Calculated properties

Compound  Space group  Theory  Average volume per atom [Å3/atom]  experiment
V3AsN  Cmcm  DFT-r2SCAN  12.1  -
radium barium oxide RaBaO2  P4/mmm  DFT-r2SCAN  22.4  -
scandium sulfide ScS2  Immm  DFT-PBE  19.5  -
ErScIr2Ga4  Amm2  DFT-r2SCAN  17.3  -
Nd3BiO4Cl4  Pmm2  DFT-r2SCAN  18.7  -
TlInO2Cl2  P21/m  r2SCAN+rVV10  20.1  -
cesium lutetium arsenide Cs3LuAs2  Pccm  r2SCAN+rVV10  41.3  -
Zr3Cu2As2Te2  P-3m1  DFT-PBEsol  20.4  -
ZrPtAu intermetallic  Cmcm  r2SCAN+rVV10  17.9  -
Li3LaBi2  P-3m1  HSE06+D3  22.3  volume 24.06 Å³/atom (200 K, diffraction)
rucklidgeite (PbBi2Te4)  -  vdW-DF3-opt2  34.3  -
Sr2MgNi2 intermetallic  P4/mbm  DFT-r2SCAN  24.6  -
technetium palladium arsenide TcPd9As  Pmmm  DFT-r2SCAN  15.4  -
yttrium oxycarbonate (Y2O2(CO3))  Cm  DFT-r2SCAN  12.1  -
defect chalcopyrite mercury thiogallate  I-4  DFT-r2SCAN  22.9  volume 22.21 Å³/atom (diffraction)
thorium osmium iridium silicide ThOsIrSi2  P4/nmm  DFT-r2SCAN  17.4  -
lanthanum actinium indium nitride La7Ac2In3N3  Cmmm  DFT-PBE  28.0  -
K2Pd6Sb  C2/m  DFT-r2SCAN  20.1  -
radium barium palladium phosphide RaBaPd2P2  P2_1  DFT-r2SCAN  24.6  -
LaNi2Cu3 intermetallic  P6/mmm  DFT-r2SCAN  14.7  -
cesium hafnium oxide Cs2HfO3  Cmce  DFT-HSE06  25.2  -
Ba2Pt  Cmcm  DFT-PBE  41.2  -
scandium iridium gallium germanide Sc3IrGa3Ge2  P-62m  DFT-r2SCAN  17.4  -
beryllium titanium nitride BeTiN2  P-3m1  r2SCAN+rVV10  9.5  -